Calculated properties

Task: estimate the WC result for SC16 gallium arsenide (remark: without LO-TO splitting).
Answer: highest Γ-point phonon frequency 248 cm^-1
In the lab, GaAs (F-43m) shows a highest zone-centre phonon of 269 cm⁻¹ (far-infrared ellipsometry).

Q: What does PBEsol give for CdIn2Te4 (cadmium indium telluride) (space group I4/m, no. 87) (remark: without LO-TO splitting)?
A: The highest Γ-point phonon frequency is 186 cm^-1.
Experimentally, CdIn2Te4 (I-42m) has a highest zone-centre phonon of 169 cm⁻¹ (infrared reflectivity).